First-principles data

ZrWC₂ (P6̄m2, No. 187) by WC => calculated Eg 0.00 eV
Ga₃AlN₄ (Pm, No. 6) by GW (G₀W₀@PBEsol) => calculated Eg 3.40 eV; vs experiment: Ga3AlN4 (alloy, P63mc): band gap 3.95 eV (film, 106 nm, 300 K, spectroscopic ellipsometry)
CoNi2B3 (C2/m) by PBEsol => calculated Eg 0.00 eV
chalcopyrite ZnSnP2 (I-42d), (110) surface, 6.0 Å film by PBE0@PBE => calculated Eg 1.31 eV; vs experiment: bulk ZnSnP2 (I-42d): band gap 1.45 eV (298 K)
Al₂TeSe, atomically thin sheet by PBE0@PBE => calculated Eg 2.85 eV
Nb₂O₅ (Pmmn, No. 59) by RPBE => calculated Eg 2.27 eV; vs experiment: Nb2O5 (amorphous): band gap 3.4 eV
rock-salt TiC (Fm-3m), (001) surface, 12.9 Å film by PBEsol => calculated Eg 0.00 eV
(110) TaTiRu₂ surface (P4/mmm, No. 123), film thickness 4.3 Å by PBEsol => calculated Eg 0.00 eV
(110) ZrOs surface (Pm3̄m, No. 221), film thickness 11.6 Å by r2SCAN => calculated Eg 0.00 eV; vs experiment: bulk ZrOs (Pm-3m): band gap 0 eV (a metal, no gap)
AlGaP2O8 (C2) by TPSS => calculated Eg 5.32 eV
(100) alpha-cristobalite SiO₂ surface, film thickness 5.0 Å by HSE06@PBE => calculated Eg 7.66 eV; vs experiment: bulk SiO2 (amorphous, fused silica): band gap 9.0 eV (298 K)
CuPt-ordered GaAlAs₂ (R3m, No. 160) by rSCAN => calculated Eg 1.47 eV